First-principles data

Ga2SbAs [Cm]; r²SCAN+D3(BJ)-ATM; average volume per atom 25.4 Å3/atom
Mo₂RuNi [#25]; PET-OMat-S (machine-learned potential); average volume per atom 14.0 Å3/atom
As₃P [#2]; r²SCAN+D3(BJ); largest normal-mode wavenumber at the simulation cell's Brillouin-zone center 355.0 1/cm; mixing enthalpy (reference states: P and As, both in space group Cmce) 22.77 meV atom⁻¹
Ti₂Nb [#139]; WC; DOS near EF (about ±0.2 eV) 1.678 states/eV per atom; average vF 2.741 10⁵ m/s
RuNi₂Cu [#187]; hybrid DFT (HSE06); DOS near EF (about ±0.2 eV) 0.619 states/eV per atom; average vF 5.080 10⁵ m/s
Nb₂RuAg [#123]; DFT-PBEsol; average volume per atom 15.9 Å3/atom
BaCu₂Al₃ [#191]; BLYP; average volume per atom 20.6 Å3/atom
VSe [#62]; r²SCAN+D3(BJ)-ATM+SOC; average volume per atom 15.7 Å3/atom; vs experiment: VSe (P63/mmc): volume 16.59 Å³/atom (diffraction)
B₂Ga₂Al₃As₇ [#160]; DFT-PBEsol; ΔHf -0.11 eV/atom
ordered Mg₀.₂₅Cd₀.₅Zn₀.₂₅Se [#6], at 1 GPa; hybrid DFT (HSE06); theoretical minimum direct band gap 2.135 eV
ordered Sn₀.₅Ge₀.₅ [#51]; DFT (r2SCAN) (remark: metallic, and in good metals electrons carry most of the heat; the lattice part leaves out scattering by electrons, so may be too high); minimum optical phonon frequency ω_min at the Γ point (imaginary modes negative) 53.29 1/cm; average lattice thermal conductivity at 300 K 21.63 W m⁻¹ K⁻¹; orientation-averaged phonon thermal conductivity at 300 K for isotopically pure material 23.11 W m⁻¹ K⁻¹
HfSi2GeO8 [Cmmm]; DFT (r2SCAN); theoretical minimum direct band gap 3.887 eV
AlBN2 [Cm], -0.5% biaxial strain in the (100) plane; hybrid DFT (HSE06); theoretical minimum direct band gap 4.922 eV
PtMn [P4/mmm], -1.6% uniaxial strain along [001]; r²SCAN+rVV10; average volume per atom 14.6 Å3/atom; vs experiment: unstrained PtMn (P4/mmm): volume 14.66 Å³/atom (diffraction)
BaAu₄Sb [#216]; optB88-vdW; ΔHf -0.38 eV/atom
Ba₂AuP [#225], +1.5% biaxial strain in the (111) plane, other dimensions held; DFT-PBEsol; minimum optical phonon frequency ω_min at the Γ point (imaginary modes negative) 57.80 1/cm
Mo₂TiSi₃ [#38], -1.5% uniaxial strain along [010]; DFT (r2SCAN); average volume per atom 14.1 Å3/atom
Mg₃SnO [#221]; hybrid DFT (HSE06); theoretical bandgap energy 0.00 eV
HfNbC [#31]; DFT-PBEsol; ΔHf -0.60 eV/atom
LiBiS₂ [#166]; SevenNet-0 (machine-learned potential); average volume per atom 21.8 Å3/atom
Na₂LaTlI₆ [#146], at 3 GPa; r²SCAN+D4; average volume per atom 36.8 Å3/atom
ordered AgHgPSe₁.₅S₂.₅ [#1]; DFT-PBEsol; ΔHf -0.20 eV/atom
CdCo₃O₄ [#115]; TPSS (remark: not the ground state); DOS near EF (about ±0.2 eV) 0.344 states/eV per atom; spin polarization ratio near the Fermi energy -16.59 %; maximum spin magnetic moment on a single atom 2.519 μB
Mg₃TaNb₂Pt₆ [#65]; SevenNet-l3i5 (machine-learned potential); B0 131 GPa
Ta₃Mo₅ [#5]; EAM (force field); G_VRH 99.54 GPa; Hill Young's modulus EH 261.8 GPa; νH 0.315; longitudinal acoustic velocity (polycrystalline average) 5.340 km s⁻¹; transverse acoustic velocity vT in polycrystalline form 2.774 km s⁻¹; Debye temperature ΘD from the average sound velocity 363.7 K
Hf₂Ta₂CN₃ [#47]; DFT-PBEsol; ΔHf -1.36 eV/atom
RbAg₂AuS₂ [#12]; PET-OMat-S (machine-learned potential); B0 10 GPa
ordered TiPtGe₀.₅Sn₀.₅ [#160]; PET-OMAD-S (machine-learned potential); C44 54.86 GPa; νH 0.328; longitudinal acoustic velocity (polycrystalline average) 4.728 km s⁻¹; transverse acoustic velocity vT in polycrystalline form 2.394 km s⁻¹; Debye temperature ΘD from the average sound velocity 302.9 K
BaNi3 [R-3m]; DFT (r2SCAN); average volume per atom 19.2 Å3/atom
Fe8Co3Ni [C2/m]; MEAM (force field) (remark: doubtful: the cell and its end members may not have kept one structure); mixing energy relative to Fe₂Co and Fe₂Ni in the I4/mmm structure -1.339 meV atom⁻¹
CsCa₄As₃ [#123]; DFT (r2SCAN); ΔHf -1.13 eV/atom
Li₃PTe₄ [#215]; DFT (LDA); average volume per atom 35.2 Å3/atom